r²SCAN predicts that the Zn3Ni2Ge(111) surface in Fd-3m, cubic (terminated by half a plane of Ge, with 3 Zn beneath) has an E_surf of 1.5 J/m². r2SCAN+rVV10 predicts that InBiS2 in P3m1, trigonal has an exfoliation energy of 52.4 meV Å⁻², an energy of exfoliation of 156 meV atom⁻¹, an exfoliation energy of the unrelaxed monolayer of 64.8 meV Å⁻², an exfoliation energy from a more stable stacking of 58.0 meV Å⁻² and a monolayer DOS at E_F of 0.14 per eV per atom. r2SCAN with HSE06 band edges predicts that Mg on the La site (MgLa) in lanthanum pyrosilicate in P1, triclinic (1a site (0.06, 0.53, 0.48), most favorable growth conditions for the defect) (remark: further charges may be stable) has a charge-state +1 formation energy (E_F at the VB maximum) of 2.45 eV, a charge-state 0 formation energy (E_F at the VB maximum) of 2.38 eV and a charge-state -1 formation energy (E_F at the VB maximum) of 3.56 eV. DD-RSH-CAM predicts that a Cu antisite on the Hg site (CuHg) in wurtz-stannite HgCu2SiSe4 has a (0/-) level relative to the valence band maximum of 0.58 eV and a (0/-) level's depth below the conduction band minimum of 0.87 eV. r²SCAN gives the tellurium(VI) oxide(010) surface in Pnna, orthorhombic (terminated by half a plane of O, with O and Te beneath) a displacement of surface oxygen atoms away from the middle of the slab of 0.04 Å. r²SCAN gives the IrCaSr2O6(10-1) surface in P2_1/c, monoclinic (O-terminated, with O beneath, from the bulk band edges) a CBM depth below vacuum of 4.6 eV. r²SCAN predicts that a neutral missing O atom (VO) in MgCa2O3 in P-3m1, trigonal (under O-rich growth conditions, lattice site 2d (1/3, 2/3, 0.85)) has a defect formation energy (no ionic relaxation) of 7.21 eV and a variation of the total magnetic moment of 0.0 μ_B. r2SCAN+rVV10 with HSE06 band edges gives a missing P atom (VP) in MgCaBaAsP in Cmc2_1, orthorhombic (remark: further charges may be stable) a (2+/+) level relative to the valence band maximum of 0.22 eV, a (2+/+) level's depth below the conduction band minimum of 1.09 eV, a (+/0) level relative to the valence band maximum of 1.29 eV and a (+/0) level's depth below the conduction band minimum of 0.02 eV. r²SCAN predicts that a random alloy of CuW0.25Mo0.75O4 in P-1 has a formation energy from the elements of -1.7 eV atom⁻¹. In experiments on NbN (Fm-3m), the band gap is 0 eV (a metal, no gap). r²SCAN gives niobium(III) nitride in Fm-3m, cubic a calculated energy gap of 0.0 eV. HSE gives Sb on Sn's site in 4H-SnS2 in P63mc a (+/0) level relative to the valence band maximum of 1.47 eV, a (+/0) level's depth below the conduction band minimum of 0.68 eV, a (0/-) level relative to the valence band maximum of 1.86 eV and a (0/-) level's depth below the conduction band minimum of 0.29 eV. r2SCAN+rVV10 with HSE06 band edges predicts that a missing Sr atom (VSr) in BiSr4I5 in C2/m, monoclinic (lattice site 4i, frac. coords [0.17, 0, 0.11]) (remark: further charges may be stable) has a full width at half maximum of the emission band at room temperature for electron capture at charge -1 of 0.33 eV.